Crystal; Space group; System; lab value; Method; Remark; Result
tetragonal CsAgF₃; I4/mcm, No. 140; (100)-plane biaxial strain: -1.2%; unstrained CsAgF3 (I4/mcm): volume = 17.94 Å³/atom (diffraction); PET-OMat-S (machine-learned potential); -; V/N 18.8 Å³ per atom
IrCoNiAl3; P4mm; on the lattice of IrPtNiAl3; -; PBEsol; -; "mean nearest-neighbor separation 2.560 Å; avg. NN distance at the Co site (14 neighbors) 2.718 Å"
monoclinic ordered Sn₀.₅Si₀.₅O₂; Pc, No. 7; uniaxial [010] strain of +2%; -; r2SCAN; doubtful; hole effective mass (harmonic mean over directions) 5.183 m_e
tetragonal RbVO₂; P4/mmm, No. 123; -; -; SCAN; -; net spin moment 0.50 Bohr magnetons per atom